First-principles data

At the DFT-PBE level, orthorhombic Cs$_2$PbO$_3$ (cesium lead oxide) (Cmc2$_1$, No. 36) (uniaxially strained by +1% along [001]) shows a volume of 23.7 Å³/atom.
At the PET-OMat-S (machine-learned potential) level, tetragonal Ni-Pt-Cu-Al compound Ni$_2$PtCuAl$_2$ (P$\bar{4}$m2, No. 115) (at 10 GPa) shows a volume of 14.4 Å³/atom.
At the DFT-PBE level, tetragonal Co-Cu-Al compound CoCuAl$_2$ (P4/mmm, No. 123) (uniaxially strained by +0.75% along [100]) shows a volume of 12.5 Å³/atom.
According to SevenNet-0 (machine-learned potential), tetragonal CuO (copper oxide) (P4$_2$/mmc, No. 131) (biaxial ε$_∥$ = +1.5%, (100) plane) has a volume of 11.2 Å³/atom. Experiment gives unstrained CuO (C2/c) a volume of 9.85 Å³/atom (diffraction).
At the MEAM (force field) level, trigonal Si$_3$C (P3m1, No. 156) (at 4.5 GPa) (remark: doubtful: it relaxed to a cell whose proportions differ from the given one's by over 8%) shows a volume of 14.5 Å³/atom.
At the PET-OMAD-S+D3(BJ) (machine-learned potential) level, tetragonal ZnIr2B2 (I4/mmm) shows a volume of 10.7 Å³/atom. Measurements on it find a volume of 11.08 Å³/atom (diffraction).
At the MACE-MPA-0 (machine-learned potential) level, orthorhombic W$_2$MoSi$_6$ (tungsten molybdenum silicide) (C222, No. 21) (uniaxially strained by +3% along [100]) shows a volume of 13.6 Å³/atom.
At the SCAN level, hexagonal Rb-Au compound RbAu$_5$ (P6/mmm, No. 191) shows a volume of 21.8 Å³/atom. Experimentally, it has a volume of 21.29 Å³/atom (diffraction).